Calculated properties

1. Ga2Al4Sb3As3 in P3m1: r²SCANh calculated minimum direct band gap 1.178 eV
2. RbLi2SbCl6 in No. 148: WC calculated minimum direct band gap 3.251 eV
3. ordered ZnSe0.25S0.25Te0.5 in No. 82: HSE calculated minimum direct band gap 2.340 eV
4. Sr2ZrPbO6 in No. 146: LDA calculated minimum direct band gap 2.733 eV
5. Mg5SSeTe3 in R3m, +2.4% uniaxial strain along [1-100]: r²SCANh calculated minimum direct band gap 2.693 eV
6. CsScS2 in No. 194, constrained to the CsTmS2 lattice: HSE calculated minimum direct band gap 3.471 eV
7. BaAs2F8 in No. 12: MN15 calculated minimum direct band gap 7.736 eV
8. lead disulfide in No. 186: HSE calculated minimum direct band gap 1.004 eV, reciprocal of the direction-averaged inverse hole effective mass 1.082 mₑ
9. KMg4Sb3 in No. 166: GGA-PBEsol calculated minimum direct band gap 0.693 eV
10. Mg6GeO8 in No. 225, +0.8% (001) biaxial strain: HSE calculated minimum direct band gap 6.148 eV, reciprocal of the direction-averaged inverse hole effective mass 1.220 mₑ, E(ε) − E(0) 1.035 meV atom⁻¹, half-trace of the in-plane stress tensor (compression negative) 2.321 GPa
11. iron disilicide in No. 64, +1.5% (100) biaxial strain: HSE calculated minimum direct band gap 1.727 eV, reciprocal of the direction-averaged inverse hole effective mass 0.266 mₑ, E(ε) − E(0) 8.180 meV atom⁻¹, half-trace of the in-plane stress tensor (compression negative) 7.079 GPa [measured: unstrained FeSi2 (Cmce): hole mass 0.9 m_e (multi-band fit to Udono's measured conductivity); unstrained FeSi2 (β, Cmce): smallest direct gap 0.87 eV (77 K, optical measurements)]
12. Cs3ScF6 in Fm-3m: HSE calculated minimum direct band gap 8.345 eV
13. C4H3BrN2 in No. 14, at a pressure of 2 GPa: HSE06+D3(BJ) calculated minimum direct band gap 4.369 eV
14. Ba2SrZr2PbO9 in No. 164: evGW@r²SCAN calculated minimum direct band gap 5.338 eV
15. BaSr5ZrO8 in No. 71: r²SCAN0 calculated minimum direct band gap 5.791 eV
16. In6GaN7 in No. 146, +2.4% [1-100] uniaxial strain: B3PW91 calculated minimum direct band gap 0.929 eV
17. PdTeO3 in No. 11, +1% (001) biaxial strain: GW (G0W0@r²SCAN) calculated minimum direct band gap 2.231 eV, median optical transition energy 6.757 eV
18. C10H6Te2 in P-1: r²SCAN+D3(BJ)-ATM calculated minimum direct band gap 2.230 eV
19. BaBiAsO6 in No. 149: LDA calculated minimum direct band gap 1.741 eV
20. monoclinic yttrium sesquioxide: HSE calculated minimum direct band gap 5.835 eV [measured: Y2O3 (Ia-3): band gap 5.6 eV (approximate value)]
21. stannic sulfide in No. 166: DD-PBE0 calculated minimum direct band gap 2.481 eV [measured: SnS2 (CdI2 type (C6), P-3m1): smallest direct gap 2.88 eV (direct transition, optical absorption)]
22. BaCdH4F8 in No. 22: DD-PBE0 calculated minimum direct band gap 11.25 eV
23. ordered W0.5Mo0.5AsBr in No. 156, +1% (0001) biaxial strain: GW (G0W0@PBEsol) calculated minimum direct band gap 1.227 eV
24. ordered Cd0.375Hg0.625O in No. 1, at a pressure of 8 GPa: r²SCAN+D3(BJ) calculated minimum direct band gap 0.870 eV